Simulation summary

compound  symmetry  functional  result  experiment
ordered Mg0.5Zn0.5PSe3  P21, No. 4  r2SCAN+rVV10  interlayer sliding barrier 1.33 meV/Å²  -
Mg8Hg7RuSe8S7Cl  Cm, No. 8  r2SCAN+rVV10  formation energy from the elements -0.8 eV atom⁻¹  -
TlBaHfTaO6  F-43m, No. 216  r2SCAN  theoretical bandgap energy 2.2 eV  -
YAP (YAlO3)  -  HSE06  mean atomic volume 10 Å3/atom  YAlO3 (P63/mmc): volume 12.34 Å³/atom (diffraction)